Calculations on Nb5W4 in I4/mmm (-1.5% biaxial strain in the (001) plane) with r2SCAN meta-GGA yield an out-of-plane strain ε_⊥ for the (001) orientation of 1.557 %.
With SevenNet-l3i5 (machine-learned potential), we obtain for NiPtAgCuAl4 in Pmm2, orthorhombic a G_VRH of 14.81 GPa, a Hill Young's modulus E_H of 42.60 GPa, a VRH Poisson's ratio of 0.438, a longitudinal sound speed in the polycrystalline material of 4.205 km/s, a transverse sound velocity v_t of the polycrystalline aggregate of 1.395 km/s and an elastic Debye temperature θ_D of 193.6 K.
With vdW-DF-cx, we obtain for Pb2Sn3HgTe6 in C2/m, monoclinic a theoretical VBM–CBM gap of 0.00 eV.
Calculations on a two-dimensional crystal of Ge2Bi2Se5 with DFT-LDA yield an E_vac − E_CBM of 5.13 eV.
Calculations on EuCa2Sn4 in Immm, orthorhombic with r2SCAN meta-GGA yield a formation energy from the elements of -0.63 eV/atom.
In the lab, unstrained HfSe2 (1T, P-3m1) shows a smallest direct gap of 2.02 eV (reflectivity). With DFT-LDA, we obtain for CdI2-type hafnium diselenide (applied [11-20]–[1-100] shear of +1.12%) a theoretical minimum direct band gap of 1.173 eV.
With OFR2, we obtain for Hf2Sn in I4/mcm, tetragonal (remark: doubtful: it includes the strain energy of another functional's geometry) a formation energy from the elements of -0.31 eV/atom.
In experiments on unstrained C8H8N18O8 (P-1), the volume is 10.31 Å³/atom (85 K, diffraction). With r²SCAN+D4, we obtain for C8H8N18O8 in P-1, triclinic ((001) biaxial strain, ε = -1%) a mean atomic volume of 10.0 Å3/atom.
With SevenNet-0 (machine-learned potential), we obtain for ZnIn4P4S in R3m, rhombohedral a bulk modulus of 55 GPa.
Calculations on CsSbN2 in Fd-3m, cubic with r²SCAN+D3(BJ) yield a theoretical VBM–CBM gap of 0.55 eV.
Calculations on CGe13Si2 in P3m1, trigonal with GFN1-xTB (tight binding) yield a mean density of states in a window of roughly ±0.4 eV centred on E_F of 0.131 states/eV per atom.
Calculations on CsMgZn3As3 in Pmm2, orthorhombic with DFT (PBEsol) yield a mean atomic volume of 23.4 Å3/atom.
With PET-OMAD-S (machine-learned potential), we obtain for In8N7Sb in P-4m2, tetragonal a mean atomic volume of 17.3 Å3/atom.
With DFT (PBEsol), we obtain for K5CoSeO2 in P4/mmm a magnetization M of 0.22 μB/atom.
With DFT (PBEsol), we obtain for Cu8Ge in I4/mmm, tetragonal ((001) biaxial strain, ε = +0.5%) a mean atomic volume of 11.9 Å3/atom.
With PET-OMat-S (machine-learned potential), we obtain for V2PtNi3 in P4/mmm, tetragonal an elastic constant C44 of 108.5 GPa, a VRH Poisson's ratio of 0.328, a longitudinal sound speed in the polycrystalline material of 5.376 km/s, a transverse sound velocity v_t of the polycrystalline aggregate of 2.722 km/s and an elastic Debye temperature θ_D of 392.4 K.